First-principles data

Within DD-r²SCANH, Rb2TeCl4I2 (I4/m) (on the lattice of Cs2TeCl4I2) is found to have a computed smallest direct gap of 3.593 eV. AlInN2 (P-4m2) (+1% uniaxial strain along [100]) was studied in DFT-r2SCAN, where its volume equals 13 Å³ per atom. K2AlGaTe4 (I-42m) was studied in BEEF-vdW, where its formation energy equals -0.8 eV per atom. Within HISS, VAg (P4/nmm) is found to have a volume of 15 Å³ per atom. Within vdW-DF2, TaP (I41md) is found to have a lowest optical phonon at the zone centre (negative if imaginary) of 125.1 cm⁻¹. Within DFT-r2SCAN, SnGe3Si6 (R3m) is found to have a formation energy of 0.1 eV per atom. Within r²SCAN+SOC, Ti6PtSn2 (P-62m) is found to have a density of states within about 0.2 eV of the Fermi level of 0.878 states/eV per atom. RhNiAl2 (Cmmm) was studied in DFT (LDA), where its volume equals 12 Å³ per atom. Within PET-OMat-S (machine-learned potential), Y2IrAgC (P4/mmm) is found to have an elastic constant C44 of 37.31 GPa, a Poisson's ratio (Hill average) of 0.288, a longitudinal speed of sound in a polycrystal of 4.742 km/s, a transverse speed of sound in a polycrystal of 2.588 km/s and an elastic Debye temperature of 319.0 K. Measurements on NiSe2 (Pa-3) find a volume of 17.67 Å³/atom (diffraction). NiSe2 (P-3m1) was studied in rVV10, where its volume equals 19 Å³ per atom. Within DFT-r2SCAN, MgCdHgTe3 (P-4m2) is found to have a formation energy of -0.6 eV per atom. Within TM, Zr8Si3Ge (P422) is found to have a formation energy of -0.9 eV per atom.